Calculated properties

| Formula | Space group | Case | Functional | Remark | VBM depth below vacuum [eV] | lab value |
|---|---|---|---|---|---|---|
| hexagonal BN | P-6m2 | two-dimensional crystal, 2 monolayers | r²SCAN | doubtful | 6.1 | - |
| Zn2SSe | P3m1 | (11-20) surface, 7.8 Å film | LDA | - | 6.2 | - |
| trigonal ordered GaSe0.5S0.5 | P3m1 | two-dimensional crystal, 2 monolayers | HSE06@PBE | doubtful | 6.4 | - |
| MnCdBr4 | - | two-dimensional crystal | GGA-PBE | - | 5.9 | - |
| monoclinic ZrO2 (100) | C2/m | 12.6 Å thick layer | r²SCAN | - | 7.4 | - |
| trigonal ordered Hg0.5Cd0.5S0.5Te0.5 (11-20) | P3m1 | 6.6 Å thick layer | r²SCAN | - | 5.8 | - |
| InS | C2/m | sheet, 2 layers | PBE+D3(BJ) | - | 5.8 | - |
| orthorhombic Sr3P4 (010) | Fdd2 | 4.3 Å thick layer | optB88-vdW | - | 3.4 | - |
| monoclinic Li2ZrO3 | C2/c | (010) surface, 9.1 Å film | r²SCAN | - | 5.7 | - |
| tetragonal ordered Cs0.5K0.5F (110) | P4/mmm | 11.7 Å thick layer | HSE06@PBE | - | 6.9 | - |
| trigonal AlGaNAs (11-20) | P3m1 | 7.0 Å thick layer | r²SCAN | - | 5.1 | - |
| monoclinic ordered MoSe1.25S0.75 | Cm | two-dimensional crystal, 2 monolayers | r2SCAN+D3(BJ) | doubtful | 5.3 | - |
| monoclinic ordered Hf0.5Zr0.5S2 | P2/m | two-dimensional crystal, 2 monolayers | PBE+D3(BJ) | - | 6.3 | - |
| rock-salt SnSe | Fm-3m | (001) surface, 12.1 Å film | GGA-PBE | - | 4.2 | SnSe (orthorhombic (GeS-type, Pnma)): ionisation energy 4.92 eV ((100) face, XPS secondary cut-off) |
| layered hexagonal AlN (10-10) | P63/mmc | 8.6 Å thick layer | MS2 | - | 4.8 | AlN (P63mc): ionisation energy 9.5 eV (air-exposed epitaxial film, unchanged after sputter and anneal, synchrotron ARUPS) |
| Li2SnN2 | P-3m1 | (10-11) surface, 7.6 Å film | revTPSS | - | 3.8 | - |
| orthorhombic TaBiTe4 (100) | Pmn21 | 3.9 Å thick layer | GGA-PBEsol | - | 5.5 | - |
| W2S3Se | Pm | sheet, 2 layers | r2SCAN+rVV10 | doubtful | 5.0 | - |
| ScInN2 | Pmmn | (010) surface, 9.2 Å film | r²SCAN | - | 4.2 | - |
| wurtzite ZnS (11-20) | - | 5.8 Å thick layer | LDA | - | 6.5 | ZnS (phase not stated): ionisation energy 7.6 eV |
| SnPt2S2Se4 | - | sheet | LDA | - | 6.1 | - |
| trigonal ordered Mg0.5Zn0.5O (11-20) | P3m1 | 6.6 Å thick layer | r²SCAN | - | 5.9 | - |
| tetragonal Ti2CO2 | I-4m2 | two-dimensional crystal, 3 monolayers | optB88-vdW | - | 6.9 | - |
| tetragonal ordered Sc0.6Al0.4N (110) | I4/mmm | 4.3 Å thick layer | GGA-PBE | - | 3.6 | - |
| trigonal ScInCu2O4 (11-20) | P-3m1 | 4.9 Å thick layer | LDA | - | 4.7 | - |
| InP | - | (110)-oriented film, with a thickness of about 13 Å | HSE06@PBE | - | 5.6 | - |
| orthorhombic ScLaO3 (001) | - | 5.6 Å thick layer | GGA-PBEsol | - | 5.6 | - |
| trigonal ordered CdSe0.5Te0.5 (11-20) | P3m1 | 6.7 Å thick layer | LDA | - | 5.7 | - |
| Ga2AsI | Cm | sheet, 1 layer | rVV10 | - | 4.9 | - |
| Hg2AsI | R3m | (11-20) surface, 6.8 Å film | GGA-PBEsol | - | 5.5 | - |
| hexagonal-diamond Ge | P63/mmc | (10-10) surface, 10.4 Å film, hydrogen-capped | GGA-PBEsol | - | 4.3 | - |
| rhombohedral WSTe | R3m | two-dimensional crystal, number of layers: 1 | PBE+D3(BJ) | doubtful | 5.8 | - |